{"compound": "RbScZnBr6", "space_group": "P312", "method": "TM", "volume [Å³ per atom]": 33.7}
{"compound": "monoclinic Bi2 Nb1 O8 Ta1", "space_group": "C2", "method": "PBEsol", "mean electronic relative permittivity": 6.671, "long-wavelength refractive index (mean over directions)": 2.583}
{"compound": "orthorhombic Ag2 Hg1 S2 Sn1 Te2", "space_group": "Fmm2", "method": "PBEsol", "remark": "without LO-TO splitting", "highest zone-center phonon [cm⁻¹]": 284}
{"compound": "cubic Ni1 Rh1 Zn2", "space_group": "Fm-3m", "method": "HSE06", "remark": "doubtful: it includes the strain energy of another functional's geometry", "formation energy [eV per atom]": -0.44}
{"compound": "PbFCl-type LaSeF", "space_group": "P4/nmm", "method": "SOGGA", "volume [Å³ per atom]": 19.7}
{"compound": "cubic Ga1 Rh7", "space_group": "Fm-3m", "system": "+0.8% [001] uniaxial strain", "method": "r2SCAN", "density [g/cm³]": 11.93, "mean distance to the nearest neighbour [Å]": 2.679, "shortest distance from Rh to its first shell of neighbours [Å]": 2.679, "longest distance from Rh to its first shell of neighbours [Å]": 2.694, "mean transverse strain [%]": -0.263}
{"compound": "rhombohedral In1 La1 Se2", "space_group": "R-3m", "system": "at the lattice parameters of YInSe2", "method": "PBEsol", "mean distance to the nearest neighbour [Å]": 2.978, "mean distance from the La site to its 6 nearest neighbours [Å]": 2.935}
{"compound": "rock-salt CdS", "space_group": "Fm-3m", "system": "+0.5% uniaxial strain along [110]", "method": "mBJ", "computed band gap [eV]": 1.68, "experimental value": "unstrained CdS (phase not stated): band gap = 2.4 eV (bulk crystal)"}
{"compound": "rhombohedral Ag1 B1 Zn2", "space_group": "R3m", "method": "PET-OMat-S (machine-learned potential)", "shear modulus (Hill average) [GPa]": 18.29, "Young's modulus (Hill average) [GPa]": 51.43, "elastic constant C11 [GPa]": 96.66, "elastic constant C12 [GPa]": 78.85, "elastic constant C13 [GPa]": 84.67, "elastic constant C33 [GPa]": 158.0}
{"compound": "orthorhombic B2 Co1 Ni1", "space_group": "Amm2", "system": "pressurized to 12 GPa", "method": "r²SCAN+rVV10", "volume [Å³ per atom]": 7.4}
{"compound": "BaSr4", "space_group": "R-3m", "method": "HSE06", "volume [Å³ per atom]": 58.7}
{"compound": "RbCl3", "space_group": "R-3m", "method": "HSE06", "formation energy [eV per atom]": -1.01}
{"compound": "K2TlAsBr6", "space_group": "R3", "system": "on the lattice of K2TlAsCl6", "method": "MS-PBEl", "computed smallest direct gap [eV]": 1.446}
{"compound": "monoclinic Cd1 Pb1 Sn2 Te4", "space_group": "P2/m", "system": "-2.4% [001] uniaxial strain", "method": "HSE06", "volume [Å³ per atom]": 31.4}
{"compound": "rhombohedral Mg1 Pb3 Pt1 Te5", "space_group": "R3m", "method": "PET-OMat-S (machine-learned potential)", "volume [Å³ per atom]": 30.2}
{"compound": "monoclinic Al2 Ba1 O4", "space_group": "C2", "system": "-2.4% [001] uniaxial strain", "method": "HISS", "computed band gap [eV]": 6.77, "experimental value": "Al2 Ba1 O4 (P63): optical gap = 6.5 eV (roughly, at 10 K, by ultraviolet excitation spectroscopy, on a powder)"}
{"compound": "rhombohedral I6 In2 La1 Na1", "space_group": "R3", "method": "r2SCAN", "volume [Å³ per atom]": 45.5}
{"compound": "orthorhombic Mg1 Pb4 S3 Se2", "space_group": "Imm2", "method": "r2SCAN", "remark": "doubtful", "mean electronic relative permittivity": 12.41, "long-wavelength refractive index (mean over directions)": 3.522}
{"compound": "rhombohedral K1 S1 Te1 Y1", "space_group": "R3m", "method": "HISS", "computed smallest direct gap [eV]": 3.311}
{"compound": "trigonal Hg2 O2 Pb1 S2 Sr1", "space_group": "P3m1", "method": "r²SCAN+rVV10", "density [g/cm³]": 7.612, "mean distance to the nearest neighbour [Å]": 2.339, "lattice constant a [Å]": 4.001, "lattice constant c [Å]": 12.46, "mean distance from the Hg site to its first shell of neighbours [Å]": 2.173}
{"compound": "LiLaRhSb", "space_group": "F-43m", "method": "PET-OMAD-S (machine-learned potential)", "remark": "without LO-TO splitting", "highest zone-center phonon [cm⁻¹]": 283}
{"compound": "trigonal Au2 Ga2 Sc1 Sr1", "space_group": "P-3m1", "method": "r2SCAN", "lattice constant a [Å]": 4.499, "lattice constant c [Å]": 7.398, "density [g/cm³]": 8.527, "mean distance to the nearest neighbour [Å]": 2.799}
{"compound": "monoclinic Bi4 Br3 I1 Se4", "space_group": "Cm", "method": "r²SCAN+D3(BJ)", "formation energy [eV per atom]": -0.69}
{"compound": "orthorhombic Co2 La1 Mn2 P4 Y1", "space_group": "C222", "method": "MACE-MPA-0 (machine-learned potential)", "bulk modulus [GPa]": 111}